[GGA-PBE] HgMgSeTe [R3m, rhombohedral], (11-20) surface, 4.4 Å thin film: electron affinity = 3.35 eV
[PET-OMat-S (machine-learned potential)] β-LiAl [Fd-3m], (110) surface, 4.5 Å film: surface energy = 0.66 J/m²
[r2SCAN meta-GGA] Sn [I4/mmm, tetragonal]: shear modulus (Hill average) = 20.02 GPa, Young's modulus (Hill average) = 51.33 GPa, elastic constant C11 = 61.25 GPa, elastic constant C12 = 28.73 GPa, elastic constant C13 = 23.82 GPa, elastic constant C33 = 79.31 GPa [lab value: Sn (I41/amd): shear modulus = 18 GPa; Sn (tetragonal (white tin), I41/amd): Young's modulus = 53 GPa]
[GGA-PBE] BaO9SnSr2Ti2 [P3m1, trigonal]: density = 5.700 g/cm³, mean distance to the nearest neighbour = 2.146 Å, lattice constant a = 5.686 Å, lattice constant c = 6.981 Å, mean distance from Ti to its 6 nearest neighbours = 1.982 Å, mean distance from Sn to its 6 nearest neighbours = 2.072 Å
[GGA-PBE] In2N5Sc2Y [C2/m, monoclinic], (100) surface, 4.7 Å thin film: work function = 5.00 eV
[GGA-PBE] CHf [P63mc, hexagonal], N incorporated on the C sublattice (site 2 of 2), site fraction 1/16: lattice constant a = 3.657 Å, lattice constant c = 10.82 Å, mean distance from the doped site to its 4 nearest neighbours = 2.166 Å, change in volume per atom = -0.727 %
[GGA-PBE] SrAlGe [P-6m2], (11-20) surface, 10.8 Å film: surface energy = 0.76 J/m²
[r2SCAN meta-GGA] MnSb, (11-20) surface slab, thickness ≈ 8 Å: work function = 4.42 eV
[GGA-PBEsol] CGeSi [P3m1, trigonal], (11-20) surface, 5.0 Å thin film: density of states within about 0.2 eV of the Fermi level = 0.455 states/eV per atom
[GGA-PBEsol] C15 YIr2 [Fd-3m], Co substituting for Ir, 1 in 16: substitution energy = 0.63 eV
[DFT-LDA] α-GeSe, free-standing 2D crystal, layer count 2: cleavage energy = 0.47 J/m²
[r2SCAN meta-GGA] Al2InN3 [P3m1, trigonal], Si incorporated on the Al sublattice (site 2 of 4), site fraction 1/12: lattice constant a = 3.227 Å, lattice constant c = 15.97 Å, mean distance from the doped site to its 4 nearest neighbours = 1.805 Å, change in volume per atom = -0.441 %
[rev-vdW-DF2] B2InN3 [R-3c, rhombohedral], free-standing 2D crystal, 1-layer: ionization potential = 5.42 eV
[DFT-LDA] Ta2Mo2S7Te [Cm] (remark: doubtful: it includes the strain energy of another functional's geometry): formation energy = -1.05 eV per atom
[SevenNet-0 (machine-learned potential)] wurtzite FH4N, neutral H vacancy (site 1 of 2), vs. pure elements, 36 atoms/cell: formation energy = 2.98 eV
[GGA-PBEsol] SSiTh [I4/mmm, tetragonal], P incorporated on the S sublattice, site fraction 1/10: substitution energy = 1.60 eV
[HSE06 hybrid DFT] P, free-standing 2D crystal, biaxially strained in-plane by +0.8%: theoretical widest gap near the Fermi level = 1.725 eV, theoretical gap between filled and empty levels = 1.725 eV
[HSEsol] ScInGaN3 [P3m1], neutral N vacancy (next to 3 In and 3 Sc), 24-atom cell: theoretical widest gap near the Fermi level = 1.610 eV, theoretical gap between filled and empty levels = 0.000 eV, net spin moment of the cell = 0.997 μB, largest spin moment on one atom = 0.094 μB
[GGA-PBE] wolframite-type O4ScTa [P2/c, monoclinic], (001) surface, 10.2 Å thin film: theoretical smallest direct gap = 3.375 eV
[GGA-PBEsol] Cs4Sn3PbI12 [Im-3m]: density = 4.592 g/cm³, mean distance to the nearest neighbour = 3.337 Å, lattice constant a = 12.37 Å, mean distance from Sn to its 6 nearest neighbours = 3.083 Å, mean distance from Pb to its 6 nearest neighbours = 3.123 Å
[GGA-PBE] CrGeTe2 [P-3m1, trigonal]: volume = 25.5 Å³ per atom
[GGA-PBE] AlInO3 [R3c, rhombohedral], Si incorporated on the Al sublattice, site fraction 1/8 (remark: doubtful: it includes the strain energy of another functional's geometry): substitution energy = 2.32 eV
[r2SCAN meta-GGA] NbSSe, P substituting for Se in a sheet, 14.3% P (remark: doubtful): work function = 5.97 eV
[GGA-PBEsol] GeSi2 [P3m1, trigonal], (11-20) surface, 3.9 Å thick hydrogen-passivated film: surface energy relative to the bulk and H2 molecules = 0.213 J/m²
[r2SCAN meta-GGA] CdCl2 [R-3m], sheet, 4 layers: electron affinity = 4.07 eV
[RPBE] Co, (111) surface slab, thickness ≈ 8 Å: density of states within about 0.2 eV of the Fermi level = 0.753 states/eV per atom, spin polarisation near the Fermi level = -61.79 %, largest spin moment on one atom = 1.710 μB
[MACE-MPA-0 (machine-learned potential)] MgO [F-43m, cubic], (110) surface, 9.8 Å thin film: surface energy = 1.38 J/m² [lab value: MgO (Fm-3m): mean surface energy = 1.2 J/m² (approximate)]
[GGA-PBEsol] CaP2Pd2 [I4/mmm, tetragonal], (100) surface, 4.1 Å thin film: mean distance to the nearest neighbour = 2.384 Å, distance between the film's outermost nuclei = 2.207 Å, shortest distance between two atoms = 2.232 Å
[GGA-PBE] CdCu2S4Ti [I-42m, tetragonal], (100) surface, 5.4 Å thin film: ionization potential = 5.94 eV
[AM05] Pd2SiGe [Pmc21]: density of states within about 0.4 eV of the Fermi level = 0.265 states/eV per atom
[PET-MAD-S 1.6 (machine-learned potential)] TaNbCN [R3m], Cl substituting for C, 1 in 7: substitution energy = 2.68 eV
[GGA-PBE] Ag3Cl4Li [C2/m, monoclinic], (100) surface, 12.8 Å thin film: ionization potential = 6.07 eV